First-principles data

Within PBE+D3(BJ), rhombohedral MoSTe [R3m, #160] ((0001) biaxial strain, ε = -1.2%) is found to have a cell length a of 3.288 Å, a lattice constant c of 19.28 Å, a ρ_calc of 7.057 g cm⁻³, an average nearest-neighbor distance of 2.508 Å, a minimum first-shell coordination distance d_min of S of 2.409 Å and a longest S bond length in the first coordination shell of 2.409 Å.
monoclinic TiSi2O6 [C2, #5] was studied in DFT-PBEsol, where its cell length a equals 9.402 Å, its unit-cell parameter b equals 4.967 Å, its lattice constant c equals 5.689 Å, its ρ_calc equals 2.501 g cm⁻³, its average nearest-neighbor distance equals 1.647 Å and its β (conventional cell) equals 91.36 °.
monoclinic LaMnF7 [P21, #4] was studied in PBE+U, where its cell length a equals 6.152 Å, its unit-cell parameter b equals 5.655 Å, its lattice constant c equals 8.297 Å and its β (conventional cell) equals 102.1 °.
Within rev-vdW-DF2, rhombohedral CuCrNI [R3m, #160] (remark: not the ground state) is found to have a cell length a of 3.426 Å, a lattice constant c of 20.74 Å, a ρ_calc of 6.060 g cm⁻³, an average nearest-neighbor distance of 2.127 Å, a minimum first-shell coordination distance d_min of Cu of 1.916 Å and a longest Cu bond length in the first coordination shell of 1.916 Å.
hexagonal CaPd5 [P6/mmm, #191] was studied in DFT-PBEsol, where its cell length a equals 5.257 Å, its lattice constant c equals 4.385 Å, its ρ_calc equals 9.052 g cm⁻³ and its average nearest-neighbor distance equals 2.709 Å. As measured, CaPd5 (P6/mmm) has a = 5.147, c = 4.224 Å (diffraction).
Within DFT-PBEsol, orthorhombic Au4CuIn2Sn [Pmm2, #25] is found to have a cell length a of 3.385 Å, a unit-cell parameter b of 4.340 Å, a lattice constant c of 10.55 Å, a ρ_calc of 12.86 g cm⁻³ and an average nearest-neighbor distance of 2.759 Å.
Within DFT-PBE, rhombohedral ordered InP0.5As0.5 [R3m, #160] is found to have a cell length a of 4.293 Å, a lattice constant c of 21.05 Å, a ρ_calc of 4.976 g cm⁻³ and an average nearest-neighbor distance of 2.607 Å.
Within PBE+D3(BJ), Ti5AlI2 [I4/mmm] (-2% uniaxial strain along [001]) is found to have a cell length a of 3.925 Å, a lattice constant c of 21.57 Å, a ρ_calc of 5.198 g cm⁻³, an average nearest-neighbor distance of 2.797 Å, a minimum first-shell coordination distance d_min of I of 2.861 Å and a longest I bond length in the first coordination shell of 2.861 Å.
Within DFT-PBE, LaLuAl2O6 [P4/mmm] is found to have a cell length a of 5.304 Å, a lattice constant c of 3.733 Å, a ρ_calc of 7.336 g cm⁻³ and an average nearest-neighbor distance of 2.023 Å.
Within DFT-PBEsol, Zr2SiGe [Pmn21] (-2% biaxial strain in the (001) plane) is found to have a cell length a of 3.747 Å, a unit-cell parameter b of 6.855 Å, a lattice constant c of 5.381 Å, a ρ_calc of 6.804 g cm⁻³, an average nearest-neighbor distance of 2.594 Å and a minimum first-shell coordination distance d_min of Zr of 2.674 Å.
Within DFT-PBEsol, Cu2TiO4 [Fd-3m] (at 10 GPa) is found to have a cell length a of 8.205 Å, a ρ_calc of 5.747 g cm⁻³, an average nearest-neighbor distance of 1.881 Å and an average distance from the Cu site to its 6 nearest neighbors of 2.024 Å.
monoclinic In3Se2S [Cm, #8] was studied in PBE+D3(BJ), where its cell length a equals 20.68 Å, its unit-cell parameter b equals 3.987 Å, its lattice constant c equals 8.552 Å, its ρ_calc equals 5.227 g cm⁻³, its average nearest-neighbor distance equals 2.600 Å and its β (conventional cell) equals 105.6 °.
orthorhombic HgAsNI2 [Amm2, #38] (P = 3 GPa) was studied in rev-vdW-DF2, where its cell length a equals 3.857 Å, its unit-cell parameter b equals 9.997 Å, its lattice constant c equals 7.117 Å, its ρ_calc equals 6.575 g cm⁻³, its average nearest-neighbor distance equals 2.295 Å and its minimum first-shell coordination distance d_min of Hg equals 2.106 Å.
tetragonal Y3Ge6N11 [P4bm, #100] ((001) biaxial strain, ε = +1.5%) was studied in DFT-PBEsol, where its cell length a equals 10.38 Å, its lattice constant c equals 5.084 Å, its ρ_calc equals 5.188 g cm⁻³, its average nearest-neighbor distance equals 1.906 Å, its minimum first-shell coordination distance d_min of N equals 1.788 Å and its longest N bond length in the first coordination shell equals 1.873 Å.
Within DFT-r2SCAN, tetragonal NaInTe2 [I4/mcm, #140] (P = 1 GPa) is found to have a cell length a of 8.246 Å, a lattice constant c of 7.182 Å, a ρ_calc of 5.345 g cm⁻³ and an average nearest-neighbor distance of 2.988 Å. As measured, NaInTe2 (I4/mcm) at ambient pressure has a = 8.33 Å.
tetragonal Sr2TaSnO6 [P4/mmm, #123] (P = 10 GPa) was studied in DFT-PBE, where its cell length a equals 4.029 Å, its lattice constant c equals 8.127 Å, its ρ_calc equals 7.187 g cm⁻³, its average nearest-neighbor distance equals 2.170 Å, its minimum first-shell coordination distance d_min of Ta equals 1.981 Å and its longest Ta bond length in the first coordination shell equals 2.014 Å.
Within DFT-PBE, trigonal Cs4BiTaF12 [P-3m1, #164] is found to have a cell length a of 6.730 Å, a lattice constant c of 11.04 Å, a ρ_calc of 4.407 g cm⁻³ and an average nearest-neighbor distance of 2.301 Å.
rhombohedral K2NiSe2O6 [R-3m, #166] was studied in PBE+U, where its cell length a equals 5.574 Å and its lattice constant c equals 18.81 Å. In the lab, it shows a = 5.487, c = 18.472 Å.
PtPdSi2 [Pmn21] (-1% biaxial strain in the (010) plane) was studied in DFT-r2SCAN, where its cell length a equals 3.528 Å, its unit-cell parameter b equals 5.636 Å, its lattice constant c equals 5.954 Å, its ρ_calc equals 10.03 g cm⁻³, its average nearest-neighbor distance equals 2.426 Å and its minimum first-shell coordination distance d_min of Pd equals 2.416 Å.
Within DFT-PBEsol, cubic BaB6 [Pm-3m, #221] ((111) biaxial strain, ε = -1.5%) is found to have a cell length a of 4.217 Å, a ρ_calc of 4.479 g cm⁻³, an average nearest-neighbor distance of 1.916 Å, a minimum first-shell coordination distance d_min of B of 1.722 Å, a longest B bond length in the first coordination shell of 1.769 Å and an out-of-plane strain normal to (111) of 0.870 %. In experiments on unstrained BaB6 (CaB6 type, Pm-3m), a = 4.28 Å (X-ray diffraction). In experiments on unstrained BaB6 (cubic, Pm-3m), the density is 4.36 g/cm³ (289 K).
trigonal ordered Al0.25Ga0.75Sb [P3m1, #156] (P = 4 GPa) was studied in DFT-PBE, where its cell length a equals 4.278 Å, its lattice constant c equals 14.09 Å, its ρ_calc equals 5.377 g cm⁻³, its average nearest-neighbor distance equals 2.625 Å, its minimum first-shell coordination distance d_min of Ga equals 2.623 Å and its longest Ga bond length in the first coordination shell equals 2.633 Å.
orthorhombic Bi2TiFeO6 [Amm2, #38] ((001) biaxial strain, ε = -3%) was studied in DFT-PBE, where its cell length a equals 6.945 Å, its unit-cell parameter b equals 6.139 Å, its lattice constant c equals 7.213 Å, its ρ_calc equals 6.671 g cm⁻³, its average nearest-neighbor distance equals 1.932 Å and its minimum first-shell coordination distance d_min of Ti equals 1.808 Å.
tetragonal ordered In0.25Ga0.25Al0.5N [I-4, #82] (P = 7.5 GPa) was studied in DFT-PBEsol, where its cell length a equals 4.507 Å, its lattice constant c equals 8.934 Å, its ρ_calc equals 5.390 g cm⁻³, its average nearest-neighbor distance equals 1.909 Å, its minimum first-shell coordination distance d_min of In equals 2.107 Å and its longest In bond length in the first coordination shell equals 2.107 Å.
Within DFT-PBEsol, hexagonal SiO2 [P6222, #180] (under uniaxial strain of +1.5% in the [1-100] direction) is found to have a cell length a of 5.141 Å, a lattice constant c of 5.522 Å, a ρ_calc of 2.388 g cm⁻³, an average nearest-neighbor distance of 1.618 Å, a minimum first-shell coordination distance d_min of Si of 1.617 Å and a longest Si bond length in the first coordination shell of 1.620 Å. When unstrained SiO2 (high quartz (hexagonal, called α in source), P6222) is measured, the density is 2.533 g/cm³ (high-temperature form). When unstrained SiO2 (β-quartz, P6222) is measured, a = 4.997, c = 5.455 Å (high-temperature phase).